LiBa$_2$AgP$_2$(11-20) surface (space group P-6m2), 6.7 Å film | N12 | calculated band gap 0.57 eV
GaAs (space group Cmc2$_1$) | HISS | calculated band gap 1.71 eV [measured: GaAs (zincblende, F-43m): band gap = 1.43 eV]
SnS$_2$ (space group Pa-3) | M05-2X | calculated band gap 1.34 eV [measured: SnS2 (P-3m1): band gap = 2.14 eV (300 K, optical absorption)]
InAl2NAs2 (space group Cm), (010) surface, 3.7 Å film | LDA | calculated band gap 1.63 eV
beta-Cu$_2$V$_2$O$_7$ | PBEsol+DMFT (remark: not the ground state) | calculated band gap 2.10 eV [measured: optical gap = 1.91 eV (at 0.11 GPa, at room temperature, by optical absorption, on a single crystal)]
Ta$_5$W(100) surface (space group Cmmm), 13.8 Å film | HISS | calculated band gap 0.00 eV
Ge$_5$S$_2$Se$_2$Te(11-20) surface (space group R3m), 3.9 Å film | HSE12+SOC | calculated band gap 1.73 eV
ZrSn$_2$S$_5$Se (space group Cm) | LDA | calculated band gap 0.32 eV
BaNiF6 (space group R-3m), (11-20) surface, 3.7 Å film | HSE | calculated band gap 4.24 eV
ZrSn$_3$O$_8$ (space group I-42m) | mBEEF | calculated band gap 2.42 eV
Sb$_3$SeS$_2$ (space group P1) | HSE06+D3(BJ) | calculated band gap 0.00 eV
Tl$_2$CO$_3$(001) surface (space group C2/m), 19.2 Å film | r²SCAN | calculated band gap 3.15 eV
YRhBi$_2$ (space group C2/m) | HSE | calculated band gap 0.00 eV
TiTaW2 (space group F-43m) | HSE12s+SOC | calculated band gap 0.00 eV
Zr$_5$Mo(101) surface (space group P4/mmm), 9.5 Å film | HSE | calculated band gap 0.00 eV
Nb3WSe8 (space group Cm), sheet, 2 layers | HISS | calculated band gap 0.00 eV
Ni$_4$Cu(110) surface (space group I4/m), 11.7 Å film | vdW-DF-cx | calculated band gap 0.00 eV
InGa4AsSb4 (space group Cm), (010) surface, 8.6 Å film | HISS | calculated band gap 1.44 eV
Sr$_2$LiAg$_3$Al$_2$Se$_8$ (space group P2) | r²SCAN | calculated band gap 0.00 eV
Pb$_4$SnSTe$_4$(010) surface (space group Cm), 9.1 Å film | HSE | calculated band gap 1.29 eV
PdPtSe2O6 (space group P-1) | M06-SX | calculated band gap 3.34 eV
HfZrAg(110) surface (space group I4mm), 9.0 Å film | GGA-PBEsol | calculated band gap 0.00 eV
BaMgPt$_2$Al(100) surface (space group I-4m2), 8.6 Å film | MVS | calculated band gap 0.00 eV
CdSnS$_2$(11-20) surface (space group P6$_3$mc), 6.0 Å film | r²SCAN | calculated band gap 2.07 eV